Computed values

When SrBeSbH (P3m1) is calculated with r2SCAN (remark: without LO-TO splitting), the ω_max(Γ) is 1512 cm⁻¹.

When Ta3Sb2 (R-3m) (at the lattice parameters of Sc3Sb2) is calculated with r2SCAN (remark: without LO-TO splitting), the ω_max(Γ) is 163 cm⁻¹.

When rhombohedral Ba2BiSbO6 is calculated with PBEsol+U+D3(BJ) (remark: without LO-TO splitting), the ω_max(Γ) is 676 cm⁻¹.

When In3Ga2As5 (R3m) is calculated with r2SCAN (remark: without LO-TO splitting), the ω_max(Γ) is 263 cm⁻¹. When In0.6Ga0.4As (alloy, F-43m) is measured, the highest zone-centre phonon is 255 cm⁻¹ (far-infrared reflectivity).

When Bi2SnO5 (Cmc21) is calculated with PET-OMat-S (machine-learned potential) (remark: without LO-TO splitting), the ω_max(Γ) is 685 cm⁻¹.

We ran PET-OMAD-S (machine-learned potential) on LiZnPtSn (F-43m) (remark: without LO-TO splitting) and found that its ω_max(Γ) is 333 cm⁻¹.

When Pd4Al3 (Immm) is calculated with EAM (force field) (remark: doubtful: it relaxed to a cell whose proportions differ from the given one's by over 8%; without LO-TO splitting), the ω_max(Γ) is 282 cm⁻¹.

When Sr2IrH5 (I4mm) (ε_[001] = +3.6%, uniaxial) is calculated with LDA (remark: without LO-TO splitting), the ω_max(Γ) is 1978 cm⁻¹.

When NaBa4CuC2O10 (I-42m) is calculated with PBEsol (remark: without LO-TO splitting), the ω_max(Γ) is 1432 cm⁻¹.

When Zn2N (Pnnm) (at the lattice parameters of Co2N) is calculated with HSE06 (remark: without LO-TO splitting), the ω_max(Γ) is 746 cm⁻¹.

We ran PET-OMat-S (machine-learned potential) on MnAl2 (P4/mmm) (remark: without LO-TO splitting) and found that its ω_max(Γ) is 390 cm⁻¹.

We ran SevenNet-0 (machine-learned potential) on MoAl (P4/mmm) (remark: without LO-TO splitting) and found that its ω_max(Γ) is 264 cm⁻¹.

We ran LDA on Sc2ZrIn (P4/mmm) (-1% (001) biaxial strain) (remark: without LO-TO splitting) and found that its ω_max(Γ) is 215 cm⁻¹.

When Ta5In3 (Cmmm) is calculated with HSE06 (remark: without LO-TO splitting), the ω_max(Γ) is 197 cm⁻¹.

When Ga3AlPAs3 (Pmm2) (+0.5% biaxial strain in the (001) plane) is calculated with PBEsol (remark: without LO-TO splitting), the ω_max(Γ) is 412 cm⁻¹.

We ran PET-OMat-S (machine-learned potential) on Ca2OTe (P4/nmm) (remark: without LO-TO splitting) and found that its ω_max(Γ) is 402 cm⁻¹.